Within r²SCAN, AgAuCu2In8 [P422] is found to have a calculated bandgap of 0.00 eV.
Within HSE06@PBE, Ga3AlO6 [Cm] (at 2 GPa) is found to have a calculated bandgap of 4.30 eV. Experimentally, Al0.5Ga1.5O3 (alloy, monoclinic beta, C2/m) has a band gap of 5.15 eV (film, XPS energy loss onset).
Within PBE0, Zn2HfTiO6 [C2/m, No. 12] is found to have a calculated bandgap of 4.68 eV.
Within PBEsol, BaB3C5 [Amm2, No. 38] is found to have a calculated bandgap of 0.00 eV.
Within PBE, HfSiGe2 [P-4m2] is found to have a calculated bandgap of 0.00 eV.
Within r²SCAN, InGaAlSb3 [P3m1] (+3.6% uniaxial strain along [11-20], other dimensions held) (remark: doubtful: the gap is so narrow that the bands may be crossed or inverted) is found to have a calculated bandgap of 0.08 eV.
Within HSE06, In2GaP2As [Imm2, No. 44] is found to have a calculated bandgap of 1.27 eV.
Within LDA, Ga3Al2BN6 [Cm, No. 8] (at 6 GPa) is found to have a calculated bandgap of 3.38 eV.
Within HSE06, Cu4TiS4 [I-42m, No. 121] is found to have a calculated bandgap of 2.42 eV.
SC16 gallium arsenide was studied in HSE06, where its calculated bandgap equals 0.00 eV. In experiments on GaAs (phase not stated), the band gap is 1.42 eV (approximate, undoped).
CaSrHf2O6 [Pmm2, No. 25] was studied in PBE0+D3(BJ), where its calculated bandgap equals 6.08 eV.
ordered InAs0.8Sb0.2 [I-4m2, No. 119] (+2.25% shear strain between [100] and [001]) was studied in PBE+D4, where its calculated bandgap equals 0.00 eV.
violarite (FeNi2S4) [Fd-3m] (-0.5% biaxial strain in the (110) plane) was studied in PBEsol, where its calculated bandgap equals 0.00 eV.
HfSnO4 [P-4m2] was studied in HSE06, where its calculated bandgap equals 3.12 eV.
TiMo3N4 [C2/m, No. 12] was studied in revPBE+SOC, where its calculated bandgap equals 0.00 eV.
MoSi4C5 [P3m1, No. 156] was studied in PBEsol, where its calculated bandgap equals 0.00 eV.
Cd4SSe2Te [P3m1, No. 156] was studied in r²SCAN, where its calculated bandgap equals 0.49 eV.
CoCuSi4 [R-3m, No. 166] (+4.5% biaxial strain in the (0001) plane, other dimensions held) was studied in PBE, where its calculated bandgap equals 0.00 eV.
Within LDA, ordered Sn0.125Ge0.125Si0.75 [P-42m, No. 111] (remark: doubtful: the gap is so narrow that the bands may be crossed or inverted) is found to have a calculated bandgap of 0.02 eV.
LiMgPt4 [P-6, No. 174] (+3.6% biaxial strain in the (0001) plane, other dimensions held) was studied in PBE, where its calculated bandgap equals 0.00 eV.
Within PBE+D3, MgO [Fm-3m] is found to have a calculated bandgap of 4.77 eV. As measured, it has a band gap of 7.8 eV.
Within HSE06@PBE, ordered Sn0.5Si0.5O2 [Pc, No. 7] (+2% biaxial strain in the (001) plane) is found to have a calculated bandgap of 4.25 eV.
Within HSE06, Ca2TiFeO6 [P4/mmm] is found to have a calculated bandgap of 0.00 eV.
Cr2AlAs [P21] was studied in rSCAN, where its calculated bandgap equals 0.00 eV.